First-principles data

Mg2Zn2Se3Te [Pm]
functional: hybrid DFT (HSE06)
calculated bandgap: 2.4 eV

Co4NbZrSi4 [C2/m]
functional: MACE-MPA-0 (machine-learned potential)
polycrystalline shear modulus in the Voigt-Reuss-Hill approximation: 116.6 GPa
Young's modulus (Voigt–Reuss–Hill average): 295.9 GPa
ν (Hill average): 0.269
longitudinal sound velocity v_l (polycrystalline): 7.357 km/s
transverse sound velocity v_t of the polycrystalline aggregate: 4.138 km/s
θ_D from elastic constants: 583.3 K

titania [P4_2/nmc], pressure: 16 GPa
functional: GFN1-xTB (tight binding)
remark: doubtful: it relaxed to a cell whose proportions differ from the given one's by over 8%
m_h* (harmonic average over directions): 2.245 m_e
experiment: TiO2 (anatase, I41/amd) at ambient pressure: hole mass 0.8 m_e

H2TeO3 [P1]
functional: AM05
conduction-band effective mass: 0.87 m_e

Al2Ga2P3As [Pm], -0.8% strain applied along the [100] axis
functional: DFT-PBEsol
average volume per atom: 21 A^3/atom

Pb2SeTe [C2/m]
functional: HSE06@PBE
calculated minimum vertical band gap: 1.251 eV
experiment: PbSe0.5Te0.5 (alloy, Fm-3m): band gap 0.3 eV (300 K, optical gap)

ScPb2TaO6 [Amm2]
functional: DFT-PBE
unit-cell edge length a: 8.170 Å
lattice parameter b: 5.847 Å
cell parameter along the c axis: 5.951 Å
density: 8.601 g/cm3
⟨d_NN⟩: 2.053 Å
shortest Pb–neighbor distance in the first coordination shell: 2.419 Å

Ga3AlP3As [R3m]
functional: mBJ
m_h* (harmonic average over directions): 0.324 m_e

WMoO6 [Amm2], -2% biaxial strain in the (001) plane
functional: CHGNet 0.3.0 (machine-learned potential)
average volume per atom: 14 A^3/atom

zirconium(IV) sulfide, 2D form, in the unit cell of TaS2
functional: SevenNet-l3i5 (machine-learned potential)
lowest ω_opt(Γ) (< 0 if imaginary): 208.1 cm^-1

W4S5Se3 [Pm], +2% biaxial strain in the (001) plane
functional: r2SCAN+D3(BJ)
average volume per atom: 20 A^3/atom

vacancy-ordered double perovskite caesium hexachloroplatinate, +1% strain applied along the [111] axis
functional: DFT-PBEsol
ε(0): 6

ScAg2 [I4/mmm]
functional: DFT-PBEsol
average volume per atom: 18 A^3/atom

K2SnGeCl6 [Pm], +1.5% biaxial strain in the (100) plane
functional: DFT (r2SCAN)
unit-cell edge length a: 5.689 Å
lattice parameter b: 7.080 Å
cell parameter along the c axis: 7.961 Å
density: 2.609 g/cm3
⟨d_NN⟩: 2.591 Å
shortest Cl–neighbor distance in the first coordination shell: 2.325 Å

diamond cubic metallic lead
functional: DFT-PBEsol
average volume per atom: 41 A^3/atom
experiment: Pb (Fm-3m): volume 30.33 Å³/atom (diffraction)

In2Ga3PSb4 [R3m], -3% (10-10) biaxial strain
functional: DFT-PBE
average volume per atom: 30 A^3/atom

PbHfH6 [R-3m]
functional: DFT-PBE
density: 8.868 g/cm3
⟨d_NN⟩: 2.043 Å
unit-cell edge length a: 3.285 Å
cell parameter along the c axis: 23.55 Å
average distance from the Pb site to its 14 nearest neighbors: 2.981 Å

GdLaCu4Sn4 [P4mm]
functional: PBE+U
max. atomic spin moment m_s: 6.930 μ_B

CsCl-type LiAg [Pm-3m]
functional: DFT-PBE
density of electronic states g(E) within roughly 0.2 eV on either side of the Fermi level: 0.285 states/eV per atom
polycrystalline shear modulus in the Voigt-Reuss-Hill approximation: 14.45 GPa
Young's modulus (Voigt–Reuss–Hill average): 38.87 GPa
second-order elastic constant C11: 47.58 GPa
second-order elastic constant C12: 38.95 GPa
second-order elastic constant C44: 30.46 GPa

K4ZnBiAs [R3m], +1% (10-10) biaxial strain
functional: HSE06@PBE
calculated bandgap: 0.9 eV

YInN2 [P4/mmm]
functional: DFT-PBEsol
remark: doubtful
density of electronic states g(E) within roughly 0.2 eV on either side of the Fermi level: 0.036 states/eV per atom

IrCoSi2 [P21], +1% biaxial strain in the (001) plane
functional: MACE-MPA-0 (machine-learned potential)
average volume per atom: 12 A^3/atom

Cd5Se3Te2 [Imm2]
functional: PBE0@PBE
calculated bandgap: 1.6 eV
experiment: CdSe0.6Te0.4 (hexagonal, P63mc): band gap 1.55 eV (film, optical absorption)

KScTi2O6 [Amm2]
functional: DFT-PBEsol
calculated bandgap: 2.5 eV